[DFT-PBEsol] cubic PbF2: theoretical band gap = 4.31 eV; vs experiment: band gap 5.84 eV (298 K, reflectance)
[DFT-PBE] tetragonal Fe2RhCo (P4/mmm), +2.25% shear strain between [100] and [001]: theoretical band gap = 0.00 eV
[HSE06@PBE] monoclinic Sn3GeO4 (Cm) (remark: doubtful: the cell's symmetry or starting geometry may have kept it from a lower structure): theoretical band gap = 2.18 eV
[DFT-PBE] monoclinic Ta2NbSbO10 (Pm): theoretical band gap = 1.18 eV